Hf2NbC3 in P-3m1 by SevenNet-l3i5 (machine-learned potential) → formation energy per atom -0.87 eV per atom
CdHg3Mg2O6 in P1 by MACE-MPA-0 (machine-learned potential) → formation energy per atom -1.28 eV per atom
H6Cd2SeSBr6 in P1 by MACE-MPA-0+D3(BJ) (machine-learned potential) → formation energy per atom -0.61 eV per atom
Ba5As2 in C2/c by vdW-DF3-opt2 → formation energy per atom -0.78 eV per atom
SrBeSbH in P3m1 by PBEsol → formation energy per atom -0.64 eV per atom
HfTaNb4N6 in P-6m2 by LDA → formation energy per atom -1.88 eV per atom
Nb4Ni3PtSi8 in I-42m by r2SCAN → formation energy per atom -0.58 eV per atom
CaPb4S5 in Immm by PBEsol → formation energy per atom -0.87 eV per atom
AuIn in P63/mmc by HSE06 (remark: doubtful: it includes the strain energy of another functional's geometry) → formation energy per atom -0.23 eV per atom [observed: AuIn (phase not stated): formation enthalpy = -10.8 kcal/mol (298.15 K)]
La5IrGa2 in Pbam by r2SCAN+SOC (remark: doubtful: it includes the strain energy of another functional's geometry) → formation energy per atom -0.62 eV per atom
In2GeS in I-42d by PBEsol → formation energy per atom -0.21 eV per atom
Nb2Al3Pt3 in Pmmn by PET-OMAD-S (machine-learned potential) → formation energy per atom -0.57 eV per atom
LiLuF4 in I41/a by PBEsol → formation energy per atom -3.72 eV per atom
Sc5ZrSb6 in C2/m by LDA (remark: doubtful: it includes the strain energy of another functional's geometry) → formation energy per atom -0.96 eV per atom
Ir3RhAl4 in I4/mmm by PBEsol → formation energy per atom -0.97 eV per atom
Pt2B in Fddd by PBEsol → formation energy per atom -0.25 eV per atom
magnesium silicide in P-62m by HSE06 (remark: doubtful: it includes the strain energy of another functional's geometry) → formation energy per atom -0.11 eV per atom [observed: Mg2Si (Fm-3m): formation enthalpy = -67 kJ/mol, or -0.23 eV/atom]
Ru3Co2Ni in P3m1 by r2SCAN → formation energy per atom 0.10 eV per atom
TaWMoSi6 in I4mm by PBEsol → formation energy per atom -0.52 eV per atom
YScZnIn in P42/mmc by PET-OMat-S (machine-learned potential) → formation energy per atom -0.40 eV per atom
UBi2O6 in P-3m1 by HSE06 → formation energy per atom -2.02 eV per atom
PdPt5Ge3 in Amm2 by PBEsol → formation energy per atom -0.43 eV per atom
YNb2B6 in P6/mmm by PET-OMat-S (machine-learned potential) → formation energy per atom -0.69 eV per atom
Hf3Se4 in C2/m by PET-OMat-S (machine-learned potential) → formation energy per atom -1.18 eV per atom
SmScGe in I4/mmm by PBEsol → formation energy per atom -0.70 eV per atom
Ag2BiO4 in I41/a by r2SCAN → formation energy per atom -0.55 eV per atom
AuGaTe2 in Ibam by PBEsol+D3 (remark: doubtful: it includes the strain energy of another functional's geometry) → formation energy per atom -0.18 eV per atom
Sc3Ti3FeBiSb in P-6 by MS0 (remark: doubtful) → formation energy per atom -0.48 eV per atom
IrCoGeO6 in P-31m by LDA (remark: doubtful: it includes the strain energy of another functional's geometry) → formation energy per atom -1.37 eV per atom
In2AsBi in I-42d by HSE06 (remark: doubtful: it includes the strain energy of another functional's geometry) → formation energy per atom -0.20 eV per atom
Sn4OF6 in P212121 by r2SCAN → formation energy per atom -2.23 eV per atom
ordered Hg0.2Zn0.8S0.6Se0.4 in Imm2 by MS0 (remark: doubtful: it includes the strain energy of another functional's geometry) → formation energy per atom -0.62 eV per atom